Q: What does Boltzmann equation in r2SCAN give for In₄GeSe₄ (No. 205)?
A: The coherence fraction κ_C/(κ_P + κ_C) at room temperature from r2SCAN BTE calculations is 5.91 %, the max-to-min anisotropy ratio of the phonon thermal conductivity at room temperature from r²SCAN BTE calculations is 1.00, the 300 K lattice thermal conductivity (LTC) in the lowest-κ direction from r2SCAN Boltzmann transport calculations is 2.85 W/m-K, the mean relative phonon linewidth at room temperature (BTE, r2SCAN) is 0.97 % and the Tr(κ_L)/3 (r2SCAN, T = 300 K) is 2.85 W/m-K.

Q: What does Boltzmann equation in r2SCAN+rVV10 give for Ag2HgGeTe4 (I-4)?
A: The coherence fraction κ_C/(κ_P + κ_C) at room temperature from r2SCAN BTE calculations is 24.34 %, the max-to-min anisotropy ratio of the phonon thermal conductivity at room temperature from r²SCAN BTE calculations is 1.43, the 300 K lattice thermal conductivity (LTC) in the lowest-κ direction from r2SCAN Boltzmann transport calculations is 0.32 W/m-K, the mean relative phonon linewidth at room temperature (BTE, r2SCAN) is 7.26 % and the Tr(κ_L)/3 at room temperature from DFT (r2SCAN) and the Boltzmann transport equation is 0.41 W/m-K.

Task: estimate the Boltzmann equation in r2SCAN result for ilmenite-type NaNbO₃.
Answer: coherence fraction κ_C/(κ_P + κ_C) at room temperature from r2SCAN BTE calculations 7.00 %, max-to-min anisotropy ratio of the phonon thermal conductivity at room temperature from r²SCAN BTE calculations 2.11, 300 K lattice thermal conductivity (LTC) in the lowest-κ direction from r2SCAN Boltzmann transport calculations 2.90 W/m-K, mean relative phonon linewidth at room temperature (BTE, r2SCAN) 2.60 %, Tr(κ_L)/3 at room temperature from DFT (r2SCAN) and the Boltzmann transport equation 5.05 W/m-K and r²SCAN κ_l,avg at room temperature and grain size d = 20 nm 2.61 W/m-K

Task: estimate the Boltzmann equation in r2SCAN+rVV10 result for ordered Mg₀.₂₅Zn₀.₇₅O (No. 8).
Answer: coherence fraction κ_C/(κ_P + κ_C) at room temperature from r2SCAN BTE calculations 0.63 %, max-to-min anisotropy ratio of the phonon thermal conductivity at room temperature from r²SCAN BTE calculations 1.23, 300 K lattice thermal conductivity (LTC) in the lowest-κ direction from r2SCAN Boltzmann transport calculations 25.61 W/m-K, mean relative phonon linewidth at room temperature (BTE, r2SCAN) 0.88 % and Tr(κ_L)/3 at room temperature from DFT (r2SCAN) and the Boltzmann transport equation 27.87 W/m-K

Q: What does Boltzmann equation in r2SCAN give for thortveitite (Sc₂Si₂O₇) (No. 12)?
A: The coherence fraction κ_C/(κ_P + κ_C) at room temperature from r2SCAN BTE calculations is 4.23 %, the max-to-min anisotropy ratio of the phonon thermal conductivity at room temperature from r²SCAN BTE calculations is 1.24, the 300 K lattice thermal conductivity (LTC) in the lowest-κ direction from r2SCAN Boltzmann transport calculations is 8.82 W/m-K, the mean relative phonon linewidth at room temperature (BTE, r2SCAN) is 1.73 %, the Tr(κ_L)/3 at room temperature from DFT (r2SCAN) and the Boltzmann transport equation is 9.78 W/m-K and the r²SCAN κ_l,avg at room temperature and grain size d = 20 nm is 4.28 W/m-K.
Experimentally, Sc2Si2O7 (C2/m) has a thermal conductivity of 9.3 W/(m K) (polycrystal, 295 K, steady-state thermoreflectance).

Task: estimate the Boltzmann equation in r2SCAN result for Ga₂Ge₂S₅ (No. 33).
Answer: coherence fraction κ_C/(κ_P + κ_C) at room temperature from r2SCAN BTE calculations 5.13 %, κ_L,max/κ_L,min (r2SCAN, 300 K) 1.49, lattice thermal conductivity along the least conductive direction at room temperature (r2SCAN) 2.38 W/m-K, r2SCAN average phonon linewidth-to-frequency ratio at room temperature 1.1 % and Tr(κ_L)/3 at room temperature from DFT (r2SCAN) and the Boltzmann transport equation 3.05 W/m-K

Q: What does Boltzmann equation in r2SCAN give for spinel CoFe₂O₄ (No. 227)?
A: The coherence fraction κ_C/(κ_P + κ_C) at room temperature from r2SCAN BTE calculations is 4.00 % and the r2SCAN average phonon linewidth-to-frequency ratio at room temperature is 2.4 %.

Task: estimate the Boltzmann equation in r2SCAN result for CaMoN₃ (No. 12).
Answer: coherence fraction κ_C/(κ_P + κ_C) at room temperature from r2SCAN BTE calculations 3.88 %, κ_L,max/κ_L,min (r2SCAN, 300 K) 2.08, lattice thermal conductivity along the least conductive direction at room temperature (r2SCAN) 4.74 W/m-K, r2SCAN average phonon linewidth-to-frequency ratio at room temperature 1.9 % and Tr(κ_L)/3 at room temperature from DFT (r2SCAN) and the Boltzmann transport equation 7.09 W/m-K

Q: What does Boltzmann equation in r2SCAN give for CaMg₃SiN₄ (No. 88)?
A: The coherence fraction κ_C/(κ_P + κ_C) at room temperature from r2SCAN BTE calculations is 21.74 %, the max-to-min anisotropy ratio of the phonon thermal conductivity at room temperature from r²SCAN BTE calculations is 1.11, the lattice thermal conductivity along the least conductive direction at room temperature (r2SCAN) is 4.40 W/m-K, the mean relative phonon linewidth at room temperature (BTE, r2SCAN) is 1.48 % and the Tr(κ_L)/3 at room temperature from DFT (r2SCAN) and the Boltzmann transport equation is 4.73 W/m-K.

Task: estimate the Boltzmann equation in r2SCAN result for Al₂SiTe (No. 122).
Answer: coherence fraction κ_C/(κ_P + κ_C) at room temperature from r2SCAN BTE calculations 0.67 %, max-to-min anisotropy ratio of the phonon thermal conductivity at room temperature from r²SCAN BTE calculations 1.10, 300 K lattice thermal conductivity (LTC) in the lowest-κ direction from r2SCAN Boltzmann transport calculations 14.77 W/m-K, mean relative phonon linewidth at room temperature (BTE, r2SCAN) 0.67 % and Tr(κ_L)/3 (r2SCAN, T = 300 K) 15.8 W/m-K

Task: estimate the Boltzmann equation in r2SCAN result for double perovskite Sr₂LuBiO₆.
Answer: coherence fraction κ_C/(κ_P + κ_C) at room temperature from r2SCAN BTE calculations 11.31 %, max-to-min anisotropy ratio of the phonon thermal conductivity at room temperature from r²SCAN BTE calculations 1.08, 300 K lattice thermal conductivity (LTC) in the lowest-κ direction from r2SCAN Boltzmann transport calculations 3.69 W/m-K, mean relative phonon linewidth at room temperature (BTE, r2SCAN) 2.90 % and Tr(κ_L)/3 (r2SCAN, T = 300 K) 3.81 W/m-K

Q: What does Boltzmann equation in r2SCAN give for Mg7SiN6 (Ibam)?
A: The coherence fraction κ_C/(κ_P + κ_C) at room temperature from r2SCAN BTE calculations is 10.67 %, the max-to-min anisotropy ratio of the phonon thermal conductivity at room temperature from r²SCAN BTE calculations is 1.22, the 300 K lattice thermal conductivity (LTC) in the lowest-κ direction from r2SCAN Boltzmann transport calculations is 7.33 W/m-K, the mean relative phonon linewidth at room temperature (BTE, r2SCAN) is 1.89 % and the Tr(κ_L)/3 (r2SCAN, T = 300 K) is 8.35 W/m-K.

Task: estimate the Boltzmann equation in r2SCAN+rVV10 result for Bi₄Te (No. 164).
Answer: coherence fraction κ_C/(κ_P + κ_C) at room temperature from r2SCAN BTE calculations 8.98 % and mean relative phonon linewidth at room temperature (dispersion-corrected r2SCAN) 1.4 %

Q: What does Boltzmann equation in r2SCAN give for LiGaO2 (Pna21)?
A: The coherence fraction κ_C/(κ_P + κ_C) at room temperature from r2SCAN BTE calculations is 0.96 %, the max-to-min anisotropy ratio of the phonon thermal conductivity at room temperature from r²SCAN BTE calculations is 1.16, the 300 K lattice thermal conductivity (LTC) in the lowest-κ direction from r2SCAN Boltzmann transport calculations is 20.05 W/m-K, the mean relative phonon linewidth at room temperature (BTE, r2SCAN) is 0.93 % and the Tr(κ_L)/3 (r2SCAN, T = 300 K) is 21.7 W/m-K.
Measurements on LiGaO2 (Pna21) find a thermal conductivity of 17 W/(m K) (single crystal, 295 K, 3-omega).

Task: estimate the Boltzmann equation in r2SCAN+rVV10 result for monoclinic MnSb₂S₄.
Answer: coherence fraction κ_C/(κ_P + κ_C) at room temperature from r2SCAN BTE calculations 14.00 % and mean relative phonon linewidth at room temperature (BTE, r2SCAN) 4.50 %

Task: estimate the Boltzmann equation in r2SCAN result for PrInO₃ (No. 62).
Answer: coherence fraction κ_C/(κ_P + κ_C) at room temperature from r2SCAN BTE calculations 12.44 %, max-to-min anisotropy ratio of the phonon thermal conductivity at room temperature from r²SCAN BTE calculations 1.10, 300 K lattice thermal conductivity (LTC) in the lowest-κ direction from r2SCAN Boltzmann transport calculations 3.60 W/m-K, mean relative phonon linewidth at room temperature (BTE, r2SCAN) 3.37 % and Tr(κ_L)/3 (r2SCAN, T = 300 K) 3.83 W/m-K

Task: estimate the Boltzmann equation in r2SCAN+rVV10 result for GdTe₃ (No. 63).
Answer: coherence fraction κ_C/(κ_P + κ_C) at room temperature from r2SCAN BTE calculations 3.58 % and r2SCAN average phonon linewidth-to-frequency ratio at room temperature 1.2 %

Task: estimate the Boltzmann equation in r2SCAN+rVV10 result for Sn₃Te₄ (No. 166).
Answer: coherence fraction κ_C/(κ_P + κ_C) at room temperature from r2SCAN BTE calculations 5.00 % and mean relative phonon linewidth at room temperature (dispersion-corrected r2SCAN) 1.9 %

Q: What does Boltzmann equation in r2SCAN give for ordered MgSn₀.₅Si₀.₅N₂ (No. 121)?
A: The coherence fraction κ_C/(κ_P + κ_C) at room temperature from r2SCAN BTE calculations is 0.31 %, the max-to-min anisotropy ratio of the phonon thermal conductivity at room temperature from r²SCAN BTE calculations is 1.27, the 300 K lattice thermal conductivity (LTC) in the lowest-κ direction from r2SCAN Boltzmann transport calculations is 41.86 W/m-K, the r2SCAN average phonon linewidth-to-frequency ratio at room temperature is 0.3 % and the Tr(κ_L)/3 (r2SCAN, T = 300 K) is 49.32 W/m-K.

Task: estimate the Boltzmann equation in r2SCAN result for ordered CdSiAs₀.₅P₁.₅ (No. 5).
Answer: coherence fraction κ_C/(κ_P + κ_C) at room temperature from r2SCAN BTE calculations 0.72 %, max-to-min anisotropy ratio of the phonon thermal conductivity at room temperature from r²SCAN BTE calculations 1.16, 300 K lattice thermal conductivity (LTC) in the lowest-κ direction from r2SCAN Boltzmann transport calculations 9.28 W/m-K, mean relative phonon linewidth at room temperature (BTE, r2SCAN) 0.93 % and Tr(κ_L)/3 at room temperature from DFT (r2SCAN) and the Boltzmann transport equation 9.87 W/m-K

Task: estimate the Boltzmann equation in r2SCAN+rVV10 result for Sb₂S₃ (No. 14).
Answer: coherence fraction κ_C/(κ_P + κ_C) at room temperature from r2SCAN BTE calculations 6.43 %, r2SCAN+rVV10 anisotropy ratio (max/min) of the lattice thermal conductivity at room temperature 4.16, 300 K lattice thermal conductivity (LTC) in the lowest-κ direction from r2SCAN Boltzmann transport calculations 0.75 W/m-K, mean relative phonon linewidth at room temperature (dispersion-corrected r2SCAN) 1.8 % and Tr(κ_L)/3 at room temperature from DFT (r2SCAN) and the Boltzmann transport equation 1.92 W/m-K
Measurements on Sb2S3 (Pnma) find a thermal conductivity of 1.3 W/(m K) (300 K).

Q: What does Boltzmann equation in r2SCAN give for LaLuO3 (Pnma)?
A: The coherence fraction κ_C/(κ_P + κ_C) at room temperature from r2SCAN BTE calculations is 16.13 %, the max-to-min anisotropy ratio of the phonon thermal conductivity at room temperature from r²SCAN BTE calculations is 1.05, the 300 K lattice thermal conductivity (LTC) in the lowest-κ direction from r2SCAN Boltzmann transport calculations is 2.79 W/m-K, the mean relative phonon linewidth at room temperature (BTE, r2SCAN) is 4.11 % and the Tr(κ_L)/3 (r2SCAN, T = 300 K) is 2.9 W/m-K.

Task: estimate the Boltzmann equation in r2SCAN result for Ag₂CdGeTe₄ (No. 82).
Answer: coherence fraction κ_C/(κ_P + κ_C) at room temperature from r2SCAN BTE calculations 8.02 %, max-to-min anisotropy ratio of the phonon thermal conductivity at room temperature from r²SCAN BTE calculations 1.02, 300 K lattice thermal conductivity (LTC) in the lowest-κ direction from r2SCAN Boltzmann transport calculations 1.09 W/m-K, mean relative phonon linewidth at room temperature (BTE, r2SCAN) 5.00 %, Tr(κ_L)/3 at room temperature from DFT (r2SCAN) and the Boltzmann transport equation 1.10 W/m-K and r²SCAN κ_l,avg at room temperature and grain size d = 20 nm 0.447 W/m-K

Q: What does Boltzmann equation in r2SCAN+rVV10 give for CdIn₂Se₄ (No. 121)?
A: The coherence fraction κ_C/(κ_P + κ_C) at room temperature from r2SCAN BTE calculations is 1.63 %, the max-to-min anisotropy ratio of the phonon thermal conductivity at room temperature from r²SCAN BTE calculations is 1.47, the 300 K lattice thermal conductivity (LTC) in the lowest-κ direction from r2SCAN Boltzmann transport calculations is 3.28 W/m-K, the mean relative phonon linewidth at room temperature (BTE, r2SCAN) is 1.06 % and the Tr(κ_L)/3 at room temperature from DFT (r2SCAN) and the Boltzmann transport equation is 4.31 W/m-K.

Task: estimate the Boltzmann equation in r2SCAN+rVV10 result for Ga₂SbS₄ (No. 126).
Answer: coherence fraction κ_C/(κ_P + κ_C) at room temperature from r2SCAN BTE calculations 7.40 %, max-to-min anisotropy ratio of the phonon thermal conductivity at room temperature from r²SCAN BTE calculations 1.77, 300 K lattice thermal conductivity (LTC) in the lowest-κ direction from r2SCAN Boltzmann transport calculations 2.76 W/m-K, mean relative phonon linewidth at room temperature (BTE, r2SCAN) 2.02 %, Tr(κ_L)/3 at room temperature from DFT (r2SCAN) and the Boltzmann transport equation 3.47 W/m-K and average lattice thermal conductivity at room temperature for a grain size of 20 nm (r2SCAN+rVV10) 1.34 W/m-K

Task: estimate the Boltzmann equation in r2SCAN result for BaZnB₂O₅ (No. 5).
Answer: coherence fraction κ_C/(κ_P + κ_C) at room temperature from r2SCAN BTE calculations 7.16 %, κ_L,max/κ_L,min (r2SCAN, 300 K) 2.28, lattice thermal conductivity along the least conductive direction at room temperature (r2SCAN) 1.94 W/m-K, r2SCAN average phonon linewidth-to-frequency ratio at room temperature 3.8 % and Tr(κ_L)/3 at room temperature from DFT (r2SCAN) and the Boltzmann transport equation 3.02 W/m-K

Q: What does Boltzmann equation in r2SCAN give for rhombohedral Al₄C₃?
A: The coherence fraction κ_C/(κ_P + κ_C) at room temperature from r2SCAN BTE calculations is 1.20 %, the max-to-min anisotropy ratio of the phonon thermal conductivity at room temperature from r²SCAN BTE calculations is 1.01, the 300 K lattice thermal conductivity (LTC) in the lowest-κ direction from r2SCAN Boltzmann transport calculations is 28.22 W/m-K, the r2SCAN average phonon linewidth-to-frequency ratio at room temperature is 1.2 % and the Tr(κ_L)/3 at room temperature from DFT (r2SCAN) and the Boltzmann transport equation is 28.42 W/m-K.

Task: estimate the Boltzmann equation in r2SCAN+rVV10 result for Cd2Zn2SeS3 (C2).
Answer: coherence fraction κ_C/(κ_P + κ_C) at room temperature from r2SCAN BTE calculations 0.97 %, max-to-min anisotropy ratio of the phonon thermal conductivity at room temperature from r²SCAN BTE calculations 1.09, 300 K lattice thermal conductivity (LTC) in the lowest-κ direction from r2SCAN Boltzmann transport calculations 7.49 W/m-K, mean relative phonon linewidth at room temperature (BTE, r2SCAN) 1.33 % and Tr(κ_L)/3 at room temperature from DFT (r2SCAN) and the Boltzmann transport equation 7.73 W/m-K

Q: What does Boltzmann equation in r2SCAN give for Ca6HfO8 (Fm-3m)?
A: The coherence fraction κ_C/(κ_P + κ_C) at room temperature from r2SCAN BTE calculations is 4.75 %, the max-to-min anisotropy ratio of the phonon thermal conductivity at room temperature from r²SCAN BTE calculations is 1.00, the lattice thermal conductivity along the least conductive direction at room temperature (r2SCAN) is 7.54 W/m-K, the mean relative phonon linewidth at room temperature (BTE, r2SCAN) is 1.78 % and the Tr(κ_L)/3 at room temperature from DFT (r2SCAN) and the Boltzmann transport equation is 7.54 W/m-K.

Q: What does Boltzmann equation in r2SCAN give for Cd2GeSiAs4 (I-4)?
A: The coherence fraction κ_C/(κ_P + κ_C) at room temperature from r2SCAN BTE calculations is 1.00 %, the max-to-min anisotropy ratio of the phonon thermal conductivity at room temperature from r²SCAN BTE calculations is 1.08, the 300 K lattice thermal conductivity (LTC) in the lowest-κ direction from r2SCAN Boltzmann transport calculations is 6.66 W/m-K, the mean relative phonon linewidth at room temperature (BTE, r2SCAN) is 1.20 % and the Tr(κ_L)/3 (r2SCAN, T = 300 K) is 7 W/m-K.

Q: What does Boltzmann equation in r2SCAN give for Ag₂ScAlO₄ (No. 164)?
A: The coherence fraction κ_C/(κ_P + κ_C) at room temperature from r2SCAN BTE calculations is 1.46 %, the max-to-min anisotropy ratio of the phonon thermal conductivity at room temperature from r²SCAN BTE calculations is 1.23, the 300 K lattice thermal conductivity (LTC) in the lowest-κ direction from r2SCAN Boltzmann transport calculations is 18.24 W/m-K, the mean relative phonon linewidth at room temperature (BTE, r2SCAN) is 1.63 % and the Tr(κ_L)/3 (r2SCAN, T = 300 K) is 19.6 W/m-K.

Q: What does Boltzmann equation in r2SCAN give for CuGa₃As₂Te₂ (No. 115)?
A: The coherence fraction κ_C/(κ_P + κ_C) at room temperature from r2SCAN BTE calculations is 0.00 %, the max-to-min anisotropy ratio of the phonon thermal conductivity at room temperature from r²SCAN BTE calculations is 1.62, the lattice thermal conductivity along the least conductive direction at room temperature (r2SCAN) is 9.40 W/m-K, the mean relative phonon linewidth at room temperature (BTE, r2SCAN) is 0.70 % and the Tr(κ_L)/3 at room temperature from DFT (r2SCAN) and the Boltzmann transport equation is 13.34 W/m-K.